Simulation summary

## ordered In0.5Ga2.5BSb4 (No. 160), uniaxial ε_[11-20] = -3%, ε⊥ = 0
DFT (PBEsol) results
remark: without LO-TO splitting
highest-frequency Γ mode without LO–TO splitting: 545 1/cm

## ordered GaP0.5Sb0.5 (No. 8)
DFT-LDA results
computed minimum direct band gap: 0.441 eV

## body-centered cubic niobium, +2% (001) biaxial strain, out-of-plane dimension fixed
DFT-LDA results
computed energy gap: 0.00 eV
lab value: unstrained Nb (Im-3m): band gap = 0 eV (a metal, no gap)

## Ga3AlPAs3 (Pmm2)
MACE-MPA-0 (machine-learned potential) results
remark: without LO-TO splitting
highest-frequency Γ mode without LO–TO splitting: 392 1/cm

## IrPt2 (No. 139)
HSE06 hybrid DFT results
computed energy gap: 0.00 eV

## YPdZnGe2 (I-4m2), on the lattice of YPdZnSi2
BLYP results
density of states within about 0.2 eV of the Fermi energy: 0.201 states/eV per atom

## double perovskite barium zinc tungstate, +2.4% (110) biaxial strain
HSE06 hybrid DFT results
lowest zone-center optical phonon frequency (negative if imaginary): 61.04 1/cm

## ordered TiPtAgIn0.5Al0.5 (No. 115)
MACE-MPA-0 (machine-learned potential) results
compression modulus: 138 GPa

## SnGe3 (I-42d)
DFT-LDA results
ΔHf: 0.02 eV per atom

## Hg2Zn3S4Se (R3m)
HSE06 hybrid DFT results
computed energy gap: 1.31 eV

## Sc5Nb2O12 (No. 12)
PBEsol+DMFT results
maximum long-time d-shell magnetic moment in the paramagnetic phase: 0.026 Bohr magnetons
largest instantaneous d-shell moment m_inst: 1.412 Bohr magnetons
quasiparticle mass enhancement: 1.100

## CaAg2InS4 (No. 121)
PET-MAD-S 1.6 (machine-learned potential) results
lowest zone-center optical phonon frequency (negative if imaginary): 32.01 1/cm

## Nb2CuCS2 (No. 156)
DFT-LDA results
remark: doubtful: it includes the strain energy of another functional's geometry
ΔHf: -0.88 eV per atom

## ordered Si0.75Ge0.25O2 (No. 148)
DFT (PBEsol) results
remark: doubtful: two programs disagree under PBEsol
orientation-averaged phonon thermal conductivity at room temperature: 15.01 W/mK
c-axis phonon thermal conductivity κph at room temperature: 17.45 W/mK
mean κ_lat of the monoisotopic crystal at room temperature: 15.31 W/mK

## LiHgSBr (No. 156)
PET-OMat-S (machine-learned potential) results
lowest zone-center optical phonon frequency (negative if imaginary): 37.06 1/cm

## ZrTaC (No. 160)
SCAN results
density of states within about 0.2 eV of the Fermi energy: 0.602 states/eV per atom
⟨vF⟩: 4.277 10⁵ m/s

## L21 GdPd2In, +1% (001) biaxial strain
DFT (PBEsol) results
remark: without LO-TO splitting
highest-frequency Γ mode without LO–TO splitting: 143 1/cm

## ordered SrSe0.8Te0.2 (No. 71), +2.4% [001] uniaxial strain
HSE06 hybrid DFT results
computed minimum direct band gap: 2.866 eV

## Sr2CdAsSb (No. 36), +0.5% (010) biaxial strain
HSE06 hybrid DFT results
computed minimum direct band gap: 0.958 eV
strain energy Es: 0.399 meV per atom
mean in-plane normal stress in the tension-positive convention: 0.402 GPa

## Sn5S2Se2Te (R3m)
HISS results
volume per atom: 27.8 A^3/atom

## Ba2PtZnSb2 (No. 38)
r2SCAN+SOC results
density of states within about 0.4 eV of the Fermi energy: 0.473 states/eV per atom

## GaAl2As2Sb (I-4m2), at 6 GPa
DFT (PBEsol) results
computed energy gap: 0.90 eV

## ordered Cd0.75Hg0.25SnS (No. 8)
MN15-L results
remark: doubtful: the cells may differ in a second way, such as a distortion that only some of them made, so their differences needn't come from the stated change
density of states within about 0.4 eV of the Fermi energy: 0.208 states/eV per atom

## ordered YSc0.5In0.5N2 (No. 65), -2.4% (001) biaxial strain
r2SCAN meta-GGA results
lowest zone-center optical phonon frequency (negative if imaginary): 95.98 1/cm

## ordered Ta1.5Nb0.5Rh2In (No. 38)
WC results
density of states within about 0.2 eV of the Fermi energy: 0.762 states/eV per atom

## AlBP2 (No. 156), in the unit cell of GaBP2
SCAN results
computed energy gap: 0.78 eV

## ordered Na3InAs1.5P0.5 (No. 8)
DFT-LDA results
effective mass of electrons: 0.07 m_e

## rocksalt gallium nitride (No. 225), -1% (111) biaxial strain
r2SCAN meta-GGA results
volume per atom: 9.2 A^3/atom
lab value: unstrained GaN (P63mc): volume = 11.52 Å³/atom (diffraction)

## BaGe2Br6 (No. 12), in the unit cell of PbGe2Br6
HSE06 hybrid DFT results
computed minimum direct band gap: 3.337 eV

## In4Ga2P5As (No. 156)
PET-OMat-S (machine-learned potential) results
C44: 29.69 GPa
Voigt-Reuss-Hill Poisson ratio ν_VRH: 0.267
empirically estimated Vickers hardness: 4.975 GPa
polycrystalline longitudinal sound velocity: 4.761 km s⁻¹
S-wave velocity of the polycrystalline material: 2.686 km s⁻¹
elastic Debye temperature θD: 303.8 K

## Ru3Cu2Ag (P3m1), on the lattice of Ru3Ir2Ag
DFT (PBEsol) results
net magnetization: 0.07 μB/atom

## Pd2CuZn5 (No. 139)
vdW-DF-cx results
density of states within about 0.2 eV of the Fermi energy: 0.311 states/eV per atom